DFT results

Calculations on BaSrZr2O6 in P4/mmm (-0.75% biaxial strain in the (001) plane) with PBEsol yield a CBM effective mass of 0.48 m_0.
Calculations on Co1 Ti1 in Pm-3m with LDA yield a density of electronic states g(E) within roughly 0.2 eV on either side of the Fermi level of 1.386 states/eV per atom, a Fermi velocity averaged over the Fermi surface of 3.140 10⁵ m/s and a maximum local spin moment of 0.000 Bohr magnetons.
Calculations on BaMn2As2 in I4/mmm with LDA yield a magnetization M of 0.00 μB per atom.
As measured, unstrained Ga1 N1 (P63mc) has a volume of 11.52 Å³/atom (diffraction). Calculations on Ga1 N1 (ε_biax = +2% in the (0001) plane) with GFN1-xTB (tight binding) yield a mean atomic volume of 13.4 Å3/atom.
With LDA, we obtain for Co5 Ir1 W2 in Amm2 a theoretical bandgap of 0.00 eV.
Calculations on Al2 As1 P1 in P3m1 (-1% uniaxial deformation along [0001]) with GFN1-xTB (tight binding) yield an energy difference ΔE with respect to the unstrained lattice of 0.832 meV per atom and a uniaxial stress (tension positive) of -1.241 GPa.
With rVV10, we obtain for hcp Al in P63/mmc (+1% biaxial strain in the (0001) plane) a density of electronic states g(E) within roughly 0.2 eV on either side of the Fermi level of 0.428 states/eV per atom, a Fermi velocity averaged over the Fermi surface of 14.80 10⁵ m/s, an energy difference ΔE with respect to the unstrained lattice of 1.643 meV per atom and an average in-plane stress (σxx + σyy)/2 (tensile > 0) of 1.401 GPa.
With PBE, we obtain for Mg1 O3 Zn2 in Cm (-1% uniaxial deformation along [010]) a lattice parameter a of 11.98 Å, a unit-cell parameter b of 3.264 Å, a length of lattice vector c of 7.773 Å, a density ρ of 4.575 g/cm^3, a mean nearest-neighbour (NN) spacing of 1.992 Å and a shortest Zn–X distance (X in the first shell) of 1.996 Å.
With PBE, we obtain for Co9 P5 Sr1 in P6_3/mmc a lattice parameter a of 6.679 Å and a length of lattice vector c of 9.878 Å.
Experimentally, PbSe (Fm-3m) has a band gap of 0.27 eV (approximate). Calculations on B1 PbSe with r2SCAN yield a theoretical bandgap of 0.61 eV.
Measurements on Mn0.5Cd0.5S (alloy) find an optical gap of 2.24 eV (powder, direct-gap plot, (αhν)^2, diffuse reflectance Tauc plot). Calculations on CdMnS2 in Cm with PBEsol yield a theoretical bandgap of 1.27 eV.
Calculations on Au4 Cu3 Pd1 Sn4 in C2/m with PBEsol yield a mean atomic volume of 18.1 Å3/atom.
With LDA, we obtain for a sheet of VNI a mean nearest-neighbour (NN) spacing of 2.210 Å, a thickness excluding van der Waals radii of 7.977 Å, a lattice parameter a of 3.168 Å and an average of the 3 shortest interatomic distances from the V site of 1.908 Å.
Calculations on AlB3N4 in Imm2 (at 2 GPa) with PBE+D3(BJ) yield a theoretical bandgap of 2.00 eV.
Calculations on Al1 Ga1 N1 Sb1 in R3m with LDA (remark: without LO-TO splitting) yield a highest phonon wavenumber at q = 0 (without LO–TO splitting) of 617 cm^-1.
With HSEsol, we obtain for Hf2 O9 Pb3 Zr1 in Pmm2 (with the lattice vectors of Pb3ZrTi2O9) a theoretical lowest direct band-gap energy E_dir of 3.616 eV.
Calculations on Ge7 Si1 in P-43m (ε_biax = -1% in the (110) plane) with r2SCAN yield a lowest ω_opt(Γ) (< 0 if imaginary) of 80.47 cm^-1.
Experiment gives Rb (Im-3m) a shear modulus of 0.912 GPa (bcc (A2)), a Young's modulus of 2.35 GPa (bcc, 300 K, annealed), a C11 of 3.42 GPa (6 K) and a C12 of 2.5 GPa (bcc, 298 K). Calculations on Rb in Im-3m with optB88-vdW yield a density of electronic states g(E) within roughly 0.2 eV on either side of the Fermi level of 0.794 states/eV per atom, a Fermi velocity averaged over the Fermi surface of 7.650 10⁵ m/s, a Hill-averaged shear modulus GH of 2.32 GPa, a Hill-averaged Young's modulus of 6.29 GPa, an elastic stiffness constant C11 of 8.54 GPa and an elastic stiffness constant C12 of 6.40 GPa.
With WC, we obtain for Nb4AsP3 in Pmm2 (remark: doubtful: it includes the strain energy of another functional's geometry) a formation energy of -1.01 eV per atom.
Calculations on Au1 Li2 Sb1 in F-43m with PBE+D3(BJ) yield a formation energy of -0.59 eV per atom.
Calculations on Mg2 S4 Se1 Zn3 in R3m (ε_biax = +1.5% in the (0001) plane) with PBEsol yield a lattice strain perpendicular to the (0001) planes of -1.160 %.
With HSE06@PBE, we obtain for Ba2HfO4 in I4/mmm (-1% uniaxial strain along [001]) a theoretical bandgap of 4.99 eV.
Calculations on GaB5N5Sb in P3m1 with LDA (remark: doubtful: it includes the strain energy of another functional's geometry) yield a formation energy of -0.30 eV per atom.
With LDA, we obtain for WMnS2Se2 in P3m1 (remark: doubtful: it includes the strain energy of another functional's geometry) a formation energy of -0.64 eV per atom.